Computed values

Calculations on CsYSnCl₆ (P312) (-0.75% (0001) biaxial strain) with DD-RSH-CAM yield a calculated band gap of 6.5 eV.
With r2SCAN, we obtain for Ni₃Ge (P6₃/mmc) (+2.4% strain along [11̄00], no Poisson relaxation) a calculated band gap of 0.0 eV.
Calculations on Na₅H₄Cl (Immm) with DD-PBE0 yield a calculated band gap of 6.5 eV.
Calculations on Ba₂ZrSnO₆ (I4/m) with DD-PBE0 yield a calculated band gap of 6.5 eV. In experiments on BaZr0.5Sn0.5O3 (alloy, Pm-3m), the band gap is 4.2 eV (UV-vis diffuse reflectance at room temperature).
With r2SCAN, we obtain for LN-type ZnTiO₃ (+1.5% (0001) biaxial strain) a calculated band gap of 3.3 eV. When unstrained ZnTiO3 (R-3) is measured, the band gap is 3.06 eV.
With DD-PBE0, we obtain for Ga4SiGeS2 (I-4) a calculated band gap of 1.5 eV.
With HSE06, we obtain for Mg₂TiRh₄In (P4/mmm) a calculated band gap of 0.0 eV.
Calculations on WSeTe (Cm) with GLLB-SC yield a calculated band gap of 1.1 eV.